GGA-PBEsol gives the alpha-V$_2$O$_5$ (0 1 0) surface in #59 (11.6 Å thin film) a calculated lowest direct bandgap of 1.680 eV. Experiment gives bulk V2O5 (Pmmn) a smallest direct gap of 2.3 eV (powder, diffuse reflectance).

r2SCAN+rVV10 gives a sheet of PbSnO2 in P4/nmm (2 layers) a calculated lowest direct bandgap of 1.924 eV.

GGA-PBE predicts that the (110) surface of beta-Y2Si2O7 in C2/m (5.4 Å film) has a calculated lowest direct bandgap of 3.692 eV.

HSE06@PBE gives the Sr$_2$Cl$_2$BrI (11$\bar{2}$0) surface in #160 (9.6 Å thin film) a calculated lowest direct bandgap of 4.738 eV.

GGA-PBEsol gives the (001) surface of arsenopyrite-type RuSbTe in P21/c (6.1 Å film) (remark: doubtful: the gap is so narrow that the bands may be crossed or inverted) a calculated lowest direct bandgap of 0.083 eV. Experimentally, bulk RuSbTe (P21/c) has a band gap of 0.5 eV (thermal gap, from data above 500 K, resistivity vs temperature).

GGA-PBE gives NaLiAl$_2$O$_4$ in #12 a calculated lowest direct bandgap of 5.606 eV.

GGA-PBE gives the GaAl$_2$As$_2$P (0 1 0) surface in #8 (10.0 Å thin film) a calculated lowest direct bandgap of 1.255 eV.

r²SCAN gives the ordered Sc$_{0.8}$In$_{0.2}$N (0 1 0) surface in #71 (4.5 Å thin film) a calculated lowest direct bandgap of 1.475 eV.

HSEsol gives GaAlSbAs in #160 a calculated lowest direct bandgap of 1.047 eV.

HSE06@PBE predicts that the α-PbO2-type SnO$_2$ (1 0 0) surface (4.8 Å thin film) has a calculated lowest direct bandgap of 2.800 eV. In experiments on SnO2 (Pbcn), the band gap is 3.79 eV (film, (100) face, optical transmittance).

GGA-PBE gives the MgSnSTe (11$\bar{2}$0) surface in #160 (18.3 Å thin film) a calculated lowest direct bandgap of 0.541 eV.

GGA-PBE predicts that the Te$_8$S (1 0 0) surface in #5 (7.4 Å thin film) has a calculated lowest direct bandgap of 0.860 eV.

HSE03 predicts that a (11-20) film of AlBN2 (about 7 Å thick ({110} on the underlying cubic axes), with As for the outermost Al) has a calculated lowest direct bandgap of 3.089 eV.

GGA-PBEsol gives the (11-20) surface of Al2PAs in P3m1 (11.9 Å film) a calculated lowest direct bandgap of 1.612 eV.

LDA gives ZrSnSSe$_3$ in #8 a calculated lowest direct bandgap of 0.518 eV.

PBE0@PBE predicts that ordered In$_{0.5}$Al$_{0.5}$N in #156 has a calculated lowest direct bandgap of 2.707 eV. As measured, In0.5Al0.5N (alloy, wurtzite, P63mc) has an optical gap of 2.56 eV (film, sputtered on sapphire, degenerate n-type 10^20-10^21 cm-3, Burstein-Moss shifted).

HSE06@PBE predicts that a freestanding sheet of Hf$_2$ZrS$_6$ in #12 (2-layer-thick film) has a calculated lowest direct bandgap of 2.204 eV.

HSE06 predicts that the NaBH$_4$ (0 0 1) surface in #137 (11.6 Å thin film) has a calculated lowest direct bandgap of 6.919 eV.

r²SCAN predicts that the MgZnSSe (11$\bar{2}$0) surface in #156 (12.1 Å thin film) has a calculated lowest direct bandgap of 2.999 eV.

HSE06 predicts that BAlP$_2$ in #160 has a calculated lowest direct bandgap of 2.334 eV.

PBE0@PBE predicts that a (110) thin film of InAs (about 9 Å thick, with phosphorus in place of the outermost arsenic) has a calculated lowest direct bandgap of 2.131 eV.

HSE03 gives the Y$_2$Hf$_2$O$_7$ (0 1 0) surface in #12 (9.4 Å thin film) a calculated lowest direct bandgap of 4.889 eV.

r2SCAN+D3(BJ)-ATM predicts that the (010) surface of AlAsN2O in Cc (11.6 Å film) has a calculated lowest direct bandgap of 2.649 eV.

GGA-PBE predicts that the ZnSe (1 1 0) surface (6.1 Å thin film) has a calculated lowest direct bandgap of 1.915 eV. When bulk ZnSe (F-43m) is measured, the band gap is 2.6 eV (300 K).

GGA-PBE gives Ta$_2$O$_5$ in #59 a calculated lowest direct bandgap of 2.913 eV. In experiments on Ta2O5 (Amm2), the band gap is 4.0 eV (powder, diffuse reflectance).

PBE0@PBE gives ZnSnS2 in R3m a calculated lowest direct bandgap of 2.314 eV.

HSE06 gives a (001) thin film of ordered Zr$_{0.5}$Ti$_{0.5}$O$_2$ (~8 Å thick ({001} of the parent tetragonal lattice), outermost O replaced by Se) a calculated lowest direct bandgap of 1.928 eV.

PBE+D3(BJ) predicts that a (100) thin film of CsCNS (about 8 Å thick, with oxygen in place of the outermost sulfur) has a calculated lowest direct bandgap of 4.169 eV.

PBE0@PBE gives a sheet of InGaSSe in Cm (1 layer) a calculated lowest direct bandgap of 3.394 eV.

GGA-PBE gives the (001) surface of rock-salt AgCl in Fm-3m (8.2 Å film) a calculated lowest direct bandgap of 2.540 eV. Experimentally, bulk AgCl (Fm-3m) has a smallest direct gap of 5.1 eV (roughly, at an unstated temperature, from the absorption edge).

PBE0@PBE gives a freestanding sheet of HfPtS$_2$Se$_2$ in #6 (1L) a calculated lowest direct bandgap of 2.381 eV.

HSE06@PBE gives BaS2 in C2/c a calculated lowest direct bandgap of 2.643 eV.